Compound & Space group & Case & Theory & Calculated band gap [eV] & measured \\
\hline
hafnium nitride (Hf4N) & #221 & uniaxial [001] strain of -0.75% & HSE06 & 0.00 & - \\
Pb5SSe2Te2 & #160 & - & HSE06 & 0.87 & - \\
Hf-Pt-Au compound Hf2PtAu & #65 & - & HISS & 0.00 & - \\
cubic ReO3 & Pm-3m & +1.5% uniaxial strain along [111] & HSE06 & 0.00 & unstrained ReO3 (Pm-3m): band gap 0 eV (a metal, no gap) \\
Hf-Ni compound HfNi5 & #65 & under biaxial strain of -3% in the (100) plane & r2SCAN & 0.00 & - \\
magnesium cadmium zinc oxide (Mg3Cd3Zn2O8) & #99 & - & HSE06 & 1.55 & - \\
InAlTe3 & P21/m & +1.2% shear strain between [010] and [001] & DD-RSH-CAM & 1.37 & - \\
strontium hafnium oxide (Sr2HfO4) & #55 & (001) plane strained biaxially by +3%, remaining dimensions unchanged & N12-SX & 5.12 & - \\
W4S5Se3 & P3m1 & - & HISS & 0.87 & - \\
Y-Pd-Al compound YPd2Al3 & #191 & under biaxial strain of +3% in the (10-10) plane & r²SCAN+SOC & 0.00 & - \\
Zn-Au-Cu compound Zn2AuCu & #123 & - & HSE06 & 0.00 & - \\
niobium aluminum antimonide (Nb2AlSb3) & #115 & - & HISS & 0.00 & - \\
Sn2SSeTe2 & P3m1 & -1% biaxial strain in the (0001) plane & LDA (VWN) & 0.00 & - \\
Ge3Si5 & #160 & - & HISS+SOC & 1.27 & - \\
Cs4Hg2PAs & #187 & - & HSE06 & 0.00 & - \\
MgBeGe2As4 & #82 & in the unit cell of MgBeSi2As4 & PBEsol & 0.59 & - \\
lithium magnesium hydride (Li2MgH4) & #139 & - & DD-RSH-CAM & 4.55 & - \\
ScAlN2 & Pmn21 & - & HSE06 & 3.81 & - \\
SrCoAl6 & P4/mmm & - & PBEsol+SOC & 0.00 & - \\
titanium tantalum silicide (TiTa2Si6) & #21 & - & r2SCAN & 0.00 & - \\
potassium arsenide (K3As) & #194 & - & HSE06@PBE & 0.78 & - \\
gold germanide (Au5Ge) & #2 & - & LDA & 0.00 & - \\
cubic Sr2Si & #225 & under biaxial strain of +1.6% in the (001) plane & HSEsol & 0.71 & - \\
Cd3In2O6 & R3m & - & HSE06 & 1.40 & - \\